Q: What does PET-OMat-S (machine-learned potential) give for PtPd₃Si₄ (space group P4mm)?
A: The single-crystal elastic constant C44 is 66.30 GPa and the Poisson's ratio (Voigt–Reuss–Hill average) is 0.357.

In experiments on TiO2 (P42/mnm), the C44 is 125 GPa (rutile, single crystal, 293 K) and the Poisson's ratio is 0.28 (rutile).
Task: estimate the GFN1-xTB (tight binding) result for rutile (TiO₂).
Answer: single-crystal elastic constant C44 102.5 GPa and Poisson's ratio (Voigt–Reuss–Hill average) 0.249

Task: estimate the MACE-MPA-0 (machine-learned potential) result for Ti₃VO₆ (space group R3).
Answer: single-crystal elastic constant C44 66.64 GPa, Poisson's ratio (Voigt–Reuss–Hill average) 0.373, polycrystalline longitudinal sound velocity 7.919 km/s, polycrystalline shear wave velocity 3.567 km/s and Debye temperature ΘD from the average sound velocity 543.7 K

Q: What does SevenNet-l3i5 (machine-learned potential) give for Co₃Ni₂Ru (space group P-3m1)?
A: The single-crystal elastic constant C44 is 63.87 GPa, the Poisson's ratio (Voigt–Reuss–Hill average) is 0.352, the polycrystalline longitudinal sound velocity is 5.968 km/s, the polycrystalline shear wave velocity is 2.849 km/s and the Debye temperature ΘD from the average sound velocity is 423.2 K.

Task: estimate the PET-OMAD-S (machine-learned potential) result for KSrCl3 (space group P4/mbm).
Answer: single-crystal elastic constant C44 7.86 GPa and Poisson's ratio (Voigt–Reuss–Hill average) 0.322

Task: estimate the PET-MAD-S 1.6 (machine-learned potential) result for AgSbS₂ (space group R-3).
Answer: single-crystal elastic constant C44 13.92 GPa, Poisson's ratio (Voigt–Reuss–Hill average) 0.310, polycrystalline longitudinal sound velocity 2.942 km/s, polycrystalline shear wave velocity 1.543 km/s and Debye temperature ΘD from the average sound velocity 179.4 K

Q: What does SevenNet-l3i5+D3(BJ) (machine-learned potential) give for KLiSbNbO₆ (space group R3)?
A: The single-crystal elastic constant C44 is 75.35 GPa, the Poisson's ratio (Voigt–Reuss–Hill average) is 0.244, the polycrystalline longitudinal sound velocity is 6.791 km/s, the polycrystalline shear wave velocity is 3.950 km/s and the Debye temperature ΘD from the average sound velocity is 568.5 K.

Task: estimate the MACE-MPA-0+D3(BJ) (machine-learned potential) result for InGaS₂ (space group R3m) (on the lattice of InGaSe2).
Answer: single-crystal elastic constant C44 10.23 GPa and Poisson's ratio (Voigt–Reuss–Hill average) 0.141

Q: What does MACE-MPA-0 (machine-learned potential) give for Ga₃P₂As (space group P3m1)?
A: The single-crystal elastic constant C44 is 37.26 GPa, the Poisson's ratio (Voigt–Reuss–Hill average) is 0.274, the HV (empirical estimate) is 6.233 GPa, the polycrystalline longitudinal sound velocity is 5.488 km/s, the polycrystalline shear wave velocity is 3.062 km/s and the Debye temperature ΘD from the average sound velocity is 363.6 K.

Q: What does PBEsol give for CsCl-type TaMo?
A: The single-crystal elastic constant C44 is 75.02 GPa, the unscreened plasma energy averaged over polarisation directions is 8.129 eV, the ρ0λ averaged over transport directions is 6.701 10⁻¹⁶ Ω m², the Poisson's ratio (Voigt–Reuss–Hill average) is 0.336, the polycrystalline longitudinal sound velocity is 5.101 km/s and the polycrystalline shear wave velocity is 2.533 km/s.

Q: What does PBEsol+D3(BJ) give for AgCd (space group Pm-3m)?
A: The single-crystal elastic constant C44 is 74.82 GPa and the Poisson's ratio (Voigt–Reuss–Hill average) is 0.400.

Task: estimate the PET-OMat-S (machine-learned potential) result for PbSnNSb (space group P3m1).
Answer: single-crystal elastic constant C44 0.82 GPa and Poisson's ratio (Voigt–Reuss–Hill average) 0.402

Q: What does rigid-ion Morse (force field) give for Ba₂ZrSnO₆ (space group P4/mmm)?
A: The single-crystal elastic constant C44 is 89.48 GPa.

Measurements on InN (P63mc) find a Vickers hardness of 11.2 GPa and a Debye temperature of 660 K (298 K). Measurements on InN (P63mc) find a C44 of 55 GPa (film, grazing-incidence inelastic x-ray scattering).
Task: estimate the PBEsol result for wurtzite InN (remark: doubtful).
Answer: single-crystal elastic constant C44 46.80 GPa, Poisson's ratio (Voigt–Reuss–Hill average) 0.327, HV (empirical estimate) 7.967 GPa, polycrystalline longitudinal sound velocity 5.456 km/s, polycrystalline shear wave velocity 2.765 km/s and Debye temperature ΘD from the average sound velocity 370.1 K

Q: What does PET-OMAD-S (machine-learned potential) give for SnGe11 (space group P3m1)?
A: The single-crystal elastic constant C44 is 30.11 GPa.

Task: estimate the PET-OMat-S (machine-learned potential) result for Hf₂Zr₂C₃N (space group R-3m).
Answer: single-crystal elastic constant C44 170.4 GPa, Poisson's ratio (Voigt–Reuss–Hill average) 0.209, polycrystalline longitudinal sound velocity 6.824 km/s, polycrystalline shear wave velocity 4.140 km/s and Debye temperature ΘD from the average sound velocity 585.2 K

Q: What does MACE-MPA-0+D3(BJ) (machine-learned potential) give for MgZnSi2O6 (space group R3)?
A: The single-crystal elastic constant C44 is 66.59 GPa, the Poisson's ratio (Voigt–Reuss–Hill average) is 0.284, the polycrystalline longitudinal sound velocity is 8.578 km/s, the polycrystalline shear wave velocity is 4.712 km/s and the Debye temperature ΘD from the average sound velocity is 752.7 K.

Q: What does PET-MAD-S 1.6 (machine-learned potential) give for Ta₂CuAl₅ (space group P4/mmm)?
A: The single-crystal elastic constant C44 is 113.0 GPa, the Poisson's ratio (Voigt–Reuss–Hill average) is 0.185, the polycrystalline longitudinal sound velocity is 6.132 km/s, the polycrystalline shear wave velocity is 3.813 km/s and the Debye temperature ΘD from the average sound velocity is 504.5 K.

Task: estimate the PET-OMat-S (machine-learned potential) result for CdHgMn₂S₄ (space group P3m1) (remark: not the ground state).
Answer: single-crystal elastic constant C44 14.64 GPa

Task: estimate the SevenNet-l3i5 (machine-learned potential) result for In₂GaYN₄ (space group I-4).
Answer: single-crystal elastic constant C44 61.29 GPa, Poisson's ratio (Voigt–Reuss–Hill average) 0.354, polycrystalline longitudinal sound velocity 5.720 km/s, polycrystalline shear wave velocity 2.718 km/s and Debye temperature ΘD from the average sound velocity 365.5 K

Q: What does SevenNet-l3i5 (machine-learned potential) give for Na₂Mn₂CS (space group P4mm) (remark: doubtful: it relaxed to a cell whose proportions differ from the given one's by over 8%)?
A: The single-crystal elastic constant C44 is 0.50 GPa and the Poisson's ratio (Voigt–Reuss–Hill average) is 0.265.

Task: estimate the MACE-MPA-0 (machine-learned potential) result for GdYSi₄ (space group I-4m2).
Answer: single-crystal elastic constant C44 40.37 GPa, Poisson's ratio (Voigt–Reuss–Hill average) 0.321, polycrystalline longitudinal sound velocity 5.147 km/s, polycrystalline shear wave velocity 2.641 km/s and Debye temperature ΘD from the average sound velocity 329.3 K

Q: What does PBE give for fcc Ti?
A: The single-crystal elastic constant C44 is 58.07 GPa.

Q: What does SevenNet-0 (machine-learned potential) give for Al₃SbAs₂ (space group P3m1)?
A: The single-crystal elastic constant C44 is 21.58 GPa, the Poisson's ratio (Voigt–Reuss–Hill average) is 0.319, the HV (empirical estimate) is 3.654 GPa, the polycrystalline longitudinal sound velocity is 4.877 km/s, the polycrystalline shear wave velocity is 2.517 km/s and the Debye temperature ΘD from the average sound velocity is 284.9 K.